Task: estimate the rev-vdW-DF2 result for Mo4S5SeTe2 (Cm) (-1.5% biaxial strain in the (100) plane).
Answer: lattice constant a 26.97 Å, length of lattice vector b 3.230 Å, unit-cell parameter c 5.560 Å, crystal density 6.136 g/cc, mean nearest-neighbour (NN) spacing 2.464 Å and minimum first-shell distance around Mo 2.386 Å

Q: What does PBE give for orthorhombic Hf1 Ir1 O8 Ru2 (Pmmm, No. 47)?
A: The lattice constant a is 3.170 Å, the length of lattice vector b is 6.534 Å, the unit-cell parameter c is 6.553 Å, the crystal density is 8.573 g/cc and the mean nearest-neighbour (NN) spacing is 1.996 Å.

Q: What does PBEsol give for SnZrO3 (Pm-3m)?
A: The lattice constant a is 4.121 Å, the crystal density is 6.121 g/cc and the mean nearest-neighbour (NN) spacing is 2.231 Å.

Task: estimate the PBEsol result for orthorhombic Mo1 O5 Sn1 (Amm2, No. 38) (at 5 GPa).
Answer: lattice constant a 3.768 Å, length of lattice vector b 3.754 Å, unit-cell parameter c 13.38 Å, crystal density 5.170 g/cc, mean nearest-neighbour (NN) spacing 1.877 Å and minimum first-shell distance around Sn 1.922 Å

Task: estimate the PBE result for tetragonal Al2 Ga4 N8 Sc1 Y1 (I-4m2, No. 119).
Answer: lattice constant a 6.619 Å, unit-cell parameter c 9.206 Å, crystal density 4.765 g/cc and mean nearest-neighbour (NN) spacing 1.968 Å

Q: What does rev-vdW-DF2 give for monoclinic Sn1 Te3 Tl2 (C2/m, No. 12) (+1.2% biaxial strain in the (001) plane)?
A: The lattice constant a is 24.65 Å, the length of lattice vector b is 4.416 Å, the unit-cell parameter c is 7.967 Å, the crystal density is 6.983 g/cc, the mean nearest-neighbour (NN) spacing is 3.000 Å and the minimum first-shell distance around Te is 2.761 Å.
Experiment gives unstrained Sn1 Te3 Tl2 (orthorhombic, Pnma) a density of 7.6 g/cm³ (calculated from lattice parameters, X-ray density).

Q: What does PBE give for monoclinic Ge1 Sb4 Sn1 Te8 (C2/m, No. 12) (-1.6% biaxial strain in the (100) plane)?
A: The lattice constant a is 26.95 Å, the length of lattice vector b is 4.241 Å, the unit-cell parameter c is 7.538 Å, the crystal density is 6.582 g/cc, the mean nearest-neighbour (NN) spacing is 2.978 Å and the minimum first-shell distance around Te is 2.957 Å.

Task: estimate the r²SCAN result for Ca3ZnO4 (Pm-3m).
Answer: lattice constant a 4.695 Å, crystal density 4.006 g/cc and mean nearest-neighbour (NN) spacing 2.347 Å

Q: What does PBEsol give for tetragonal WO3 (P4/ncc, No. 130) (+1.5% uniaxial strain along [110])?
A: The lattice constant a is 5.337 Å, the unit-cell parameter c is 7.805 Å, the crystal density is 6.927 g/cc, the mean nearest-neighbour (NN) spacing is 1.841 Å, the minimum first-shell distance around O is 1.776 Å and the distance from oxygen to the furthest atom in its first coordination sphere is 1.911 Å.
As measured, unstrained WO3 (P21/c) has a density of 7.16 g/cm³ (crystalline, approximate). As measured, unstrained WO3 (P4/ncc) has a = 5.288, c = 7.863 Å (diffraction).

Q: What does PBEsol give for rhombohedral Co2 Cu1 Ni1 (R3m, No. 160) (+1.6% biaxial strain in the (10-10) plane)?
A: The lattice constant a is 2.448 Å, the unit-cell parameter c is 24.64 Å, the crystal density is 9.230 g/cc, the mean nearest-neighbour (NN) spacing is 2.433 Å, the minimum first-shell distance around Ni is 2.448 Å and the distance from nickel to the furthest atom in its first coordination sphere is 2.543 Å.

Q: What does PBEsol give for orthorhombic Co4 Pd1 Pt3 (Pmmm, No. 47) (at 4 GPa)?
A: The lattice constant a is 2.635 Å, the length of lattice vector b is 5.273 Å, the unit-cell parameter c is 7.281 Å, the crystal density is 15.22 g/cc, the mean nearest-neighbour (NN) spacing is 2.603 Å and the minimum first-shell distance around Co is 2.601 Å.

Q: What does PBEsol give for α-ZrSi (Pnma, No. 62) (-1.6% biaxial strain in the (001) plane)?
A: The lattice constant a is 6.837 Å, the length of lattice vector b is 3.715 Å, the unit-cell parameter c is 5.323 Å, the crystal density is 5.862 g/cc, the mean nearest-neighbour (NN) spacing is 2.559 Å and the minimum first-shell distance around Si is 2.433 Å.
When ZrSi (Pnma) is measured, a = 6.968, b = 3.778, c = 5.291 Å (diffraction, on the paper's own axes). When unstrained ZrSi (B27 orthorhombic, Pnma) is measured, the density is 5.56 g/cm³.